With r2SCAN+D3(BJ), we obtain for a sheet of SnSSe (two layers, turned 180°, S over Se) a calculated band gap of 0.98 eV.
With DFT-PBE, we obtain for SiC3 (P-4m2) an atomic volume of 8.1 Å^3/atom.
Calculations on BiScO3 (R3m) with MACE-MPA-0+D3(BJ) (machine-learned potential) yield an E_f of -2.57 eV atom⁻¹.
Calculations on a sheet of PbBr2 (two layers, parallel, Br over Pb) with r2SCAN+rVV10 yield a CBM depth below vacuum of 4.16 eV.
Calculations on Ni2PAs (P-6m2) with DFT (r2SCAN) yield a density of states within about 0.4 eV of the Fermi energy of 0.454 states/eV per atom.
With DFT-PBE, we obtain for NiPtCoMn (P4/mmm) a magnetic moment of 1.31 μB per atom.
With rev-vdW-DF2, we obtain for a 2D sheet of molybdenum diselenide (MoSe2) (untwisted bilayer, Se facing a hollow of the other layer) (remark: doubtful) a CBM depth below vacuum of 4.14 eV.
Calculations on Au (Fm-3m) with DFT-PBE yield a density of states within about 0.4 eV of the Fermi energy of 0.291 states/eV per atom, an orientationally averaged unscreened plasma frequency of 8.735 eV and an orientation-averaged ρλ product of 8.679 10⁻¹⁶ Ω m². When it is measured, the plasma energy is 9.03 eV (Drude fit by eye to infrared optical constants).
Calculations on 3R-MoSSe with r2SCAN+rVV10 (remark: doubtful: it includes the strain energy of another functional's geometry) yield an E_f of -0.89 eV atom⁻¹.
Calculations on ScLiSeS (P-6m2) (1/1 superlattice) with DFT-PBEsol yield an E_f of -1.54 eV atom⁻¹.
Calculations on a 2D sheet of cobalt dioxide (CoO2) (bilayer, one layer rotated by 180°, O directly above O) with DFT (LDA) yield a density of states within about 0.2 eV of the Fermi energy of 0.846 states/eV per atom, a DOS spin polarization near E_F of -51.96 % and a highest spin magnetic moment among all atomic sites of 0.644 Bohr magnetons.
Calculations on SnPbGeSi (Pmm2) (1 + 1 superlattice) with DFT-PBE (remark: doubtful: it includes the strain energy of another functional's geometry) yield an E_f of 0.24 eV atom⁻¹.
With DFT (LDA), we obtain for VSnSe4 (P-3m1) a density of states within about 0.4 eV of the Fermi energy of 0.547 states/eV per atom, a DOS spin polarization near E_F of 53.40 % and a highest spin magnetic moment among all atomic sites of 1.126 Bohr magnetons.
With DFT (LDA), we obtain for a sheet of MoS2 an ionization potential (IP) of 6.04 eV.
With DFT (r2SCAN), we obtain for Ni3Sn2Sb2 (Cm) (remark: doubtful: it includes the strain energy of another functional's geometry) an E_f of -0.17 eV atom⁻¹.
With DFT (LDA), we obtain for a 2D sheet of tin disulfide (SnS2) (bilayer, 0° twist, S over deeper-lying S) a CBM depth below vacuum of 5.53 eV.
Calculations on a 2D sheet of tantalum disulfide (TaS2) with DFT (LDA) yield a work function of 5.11 eV.
With DFT-PBEsol, we obtain for Eu4SeSTe2 (P4/mmm) (1/1 superlattice) a density of states within about 0.4 eV of the Fermi energy of 0.937 states/eV per atom, a DOS spin polarization near E_F of 81.02 % and a highest spin magnetic moment among all atomic sites of 6.598 Bohr magnetons.
Calculations on CsCl-type cesium bromide with PET-MAD-S 1.6+D3(BJ) (machine-learned potential) yield an atomic volume of 39.2 Å^3/atom.
Calculations on a 2D sheet of cobalt ditelluride (CoTe2) (bilayer, one layer rotated by 180°, Te directly above Te) with PW91 yield a work function of 4.83 eV.
Calculations on a 2D sheet of GaInSSe (bilayer, parallel stacking, Se over In) with PBE+D3(BJ) (remark: doubtful) yield a CBM depth below vacuum of 4.93 eV.
With DFT-PBEsol, we obtain for rock salt silver chloride (Fm-3m) an electron band mass of 0.25 m₀. As measured, it has an electron mass of 0.43 m_e (polaron).
With HSE06@PBE, we obtain for Ga3Al3P2As2Sb2 (Pc) (2/2 superlattice) a calculated band gap of 1.52 eV.
With WC, we obtain for platinum (Pt) (Fm-3m) (remark: doubtful) a density of states within about 0.4 eV of the Fermi energy of 1.518 states/eV per atom.
With SevenNet-0 (machine-learned potential), we obtain for BiCuNiMn2Sb (Pmm2) (1/1 superlattice) an E_f of 0.05 eV atom⁻¹.
Calculations on a 2D sheet of PtSeTe with DFT (LDA) (remark: doubtful) yield an ionization potential (IP) of 5.79 eV.
Calculations on Pt3Co3Mo2 (P-4m2) with DFT-PBE yield an E_f of -0.06 eV atom⁻¹.
With DFT (LDA), we obtain for Cu2AlInO4 (P3m1) (2 + 2 superlattice) (remark: doubtful: it includes the strain energy of another functional's geometry) an E_f of -1.42 eV atom⁻¹.
With SevenNet-0 (machine-learned potential), we obtain for Cu2Sb-type MnAlGe (P4/nmm) an atomic volume of 15.1 Å^3/atom. Measurements on MnAlGe (P4/nmm) find a volume of 15.15 Å³/atom (diffraction).
With MACE-MPA-0 (machine-learned potential), we obtain for NiCoPt2Fe2Mn2 (Pm) (1/1 superlattice) an atomic volume of 13.0 Å^3/atom.
With r2SCAN+rVV10, we obtain for Ge4SSeTe2 (Pm) an atomic volume of 25.4 Å^3/atom.
With DFT (r2SCAN), we obtain for a 2D sheet of TiSSe (bilayer, parallel stacking, Se over Ti) (remark: doubtful) a work function of 5.63 eV.